{"formula": "Ba₂RhVO₆", "sg": "No. 225", "xc": "PBEsol", "wavenumber of the lowest-lying optical phonon at the Brillouin zone centre (negative if imaginary) [1/cm]": 130.7, "average lattice thermal conductivity at room temperature [W m-1 K-1]": 6.424, "isotropic average of the lattice thermal conductivity tensor at room temperature in the absence of isotopic disorder [W m-1 K-1]": 6.441}
{"formula": "PdPt₂Bi₂", "sg": "No. 166", "case": "(0001)-plane biaxial strain: -2%", "xc": "PBEsol", "remark": "without LO-TO splitting", "highest optical phonon frequency at Γ [1/cm]": 157}
{"formula": "ZnCrF₆", "sg": "No. 148", "case": "ε_[0001] = +1.2%, uniaxial", "xc": "r2SCAN", "calculated bandgap [eV]": 0.66}
{"formula": "In₃Sc₂Os", "sg": "No. 123", "xc": "WC", "mean density of states in a window of roughly ±0.2 eV centred on EF [states/eV per atom]": 0.517}
{"formula": "La₂Te₃", "sg": "No. 167", "experimental value": "La2Te3 (I-43d): formation enthalpy = -724 kJ/mol (298 K)", "xc": "AM05", "remark": "doubtful: it includes the strain energy of another functional's geometry", "ΔHf [eV per atom]": -1.45}
{"formula": "chalcopyrite AgGaSe₂", "sg": "No. 122", "experimental value": "band gap = 1.83 eV", "xc": "r2SCAN", "calculated bandgap [eV]": 0.81}
{"formula": "AlBAs2", "sg": "P-4m2", "xc": "PBEsol+D3(BJ)", "average volume per atom [Å^3/atom]": 17.5}
{"formula": "ordered Na₀.₅Li₁.₅SrS₂", "sg": "No. 8", "xc": "PET-OMat-S (machine-learned potential)", "average volume per atom [Å^3/atom]": 21.8}
{"formula": "IrClBr₃", "sg": "No. 9", "xc": "r2SCAN+D3(BJ)", "average volume per atom [Å^3/atom]": 26.3}
{"formula": "ordered Cd₀.₆Hg₀.₄Se₀.₂Te₀.₈", "sg": "No. 160", "xc": "PET-OMat-S (machine-learned potential)", "remark": "without LO-TO splitting", "highest optical phonon frequency at Γ [1/cm]": 168}
{"formula": "HfZrSn2S8", "sg": "C2/m", "xc": "rVV10", "average volume per atom [Å^3/atom]": 23.4}
{"formula": "Mo₄SnPN₂", "sg": "No. 187", "case": "at the lattice parameters of Ti₄SnPN₂", "xc": "r2SCAN", "mean density of states in a window of roughly ±0.2 eV centred on EF [states/eV per atom]": 0.787}
{"formula": "ZrSn2S3Se3", "sg": "P3m1", "case": "+1% biaxial strain in the (0001) plane, other dimensions held", "xc": "r2SCAN+D3(BJ)", "remark": "without LO-TO splitting", "highest optical phonon frequency at Γ [1/cm]": 324}
{"formula": "wurtzite CdO", "case": "(101̄0)-plane biaxial strain: +4.5%", "experimental value": "unstrained CdO (Fm-3m): density = 8.15 g/cm³ (293 K, crystalline)", "xc": "r2SCAN", "length of lattice vector c [Å]": 5.879, "mass density [g/cm^3]": 6.450, "avg. NN distance rNN [Å]": 2.207, "shortest O–neighbor distance in the first coordination shell [Å]": 2.207, "maximum first-shell O–neighbour separation r_max [Å]": 2.225, "perpendicular strain ε⊥ along the (101̄0) normal [%]": -6.838}
{"formula": "Mg4ZnCdO6", "sg": "C2/m", "xc": "DD-RSH-CAM", "calculated bandgap [eV]": 5.57}
{"formula": "ordered Ga₀.₂Al₀.₈P₀.₂Sb₀.₈", "sg": "No. 160", "xc": "MS-PBEl", "ΔHf [eV per atom]": -0.23}